Computed values

Formula	Symmetry	System	measured	Functional	Remark	Result
CoSi	P63/mmc	started as NiAs type	-	DFT-PBE	doubtful: it includes the strain energy of another functional's geometry	energy difference ΔE with respect to the P213 phase 251.5 meV/atom
PbZnF4	Cmc21	-	-	DFT (LDA)	-	calculated bandgap 4.2 eV
MnPtGa	P63/mmc	-	net moment = 1.1 μB/atom (saturated by a field of about 0.5 T along c, from 2 to 50 K, by magnetometry, on a single crystal)	DFT-PBE	-	magnetic moment per atom 1.1 μB/atom
Ba2O8Si2Ti	P4bm	(100) in-plane biaxial strain of -2.25%	-	PET-MAD-S 1.6 (machine-learned potential)	-	energy relative to the unstrained structure 6.581 meV/atom; half-trace of the in-plane stress tensor (compression negative) -3.259 GPa
Fe2Co3Ni3	P4mm	+1.5% biaxial strain in the (110) plane	-	DFT-PBEsol	-	magnetic moment per atom 1.5 μB/atom
BiCd3P	Cmme	2 GPa	-	DFT-PBEsol	-	mean atomic volume 25 Å3/atom
Mg5Se4Te	I-4m2	-	-	DFT-PBEsol	-	lowest zone-center optical phonon frequency (negative if imaginary) 41.45 cm-1
BaSrF2Cl2	R-3m	-	-	PET-MAD-S 1.6 (machine-learned potential)	-	bulk modulus K 30 GPa
Mg3MnO6Zn2	P3m1	-	-	MACE-MPA-0 (machine-learned potential)	not the ground state; without LO-TO splitting	highest optical phonon frequency at Γ 548 cm-1
4H-SiC	P63mc	+2.4% uniaxial strain along [1-100], other dimensions held	unstrained SiC (4H, P63mc): band gap = 3.1 eV (298 K)	DFT (LDA)	-	calculated bandgap 2.1 eV
AlGeInLa2Si	Imm2	uniaxially strained by -1.5% along [100]	-	DFT (LDA)	-	near-Fermi-level density of states (DOS, window half-width ≈ 0.2 eV) 0.259 states/eV per atom
CoAg	P-6m2	-	-	WC	-	near-Fermi-level density of states (DOS, window half-width ≈ 0.2 eV) 1.177 states/eV per atom; average Fermi velocity 2.998 10⁵ m/s; spin polarization ratio near the Fermi energy -74.27 %; maximum local spin moment 1.777 μ_B
NiPdPt2Si4	Pm	lattice parameters set to CoPt2NiSi4 values	-	revTPSS	-	near-Fermi-level density of states (DOS, window half-width ≈ 0.2 eV) 0.278 states/eV per atom
FeRuV2	P4/mmm	(100) in-plane biaxial strain of +0.8%	-	DFT-PBEsol	-	calculated bandgap 0.0 eV
Zr3NbO8	R-3m	-	-	SevenNet-0 (machine-learned potential)	-	mean atomic volume 11 Å3/atom
SiSn	Cm	+1.5% uniaxial strain along [010]	-	DFT-PBE	-	mean atomic volume 28 Å3/atom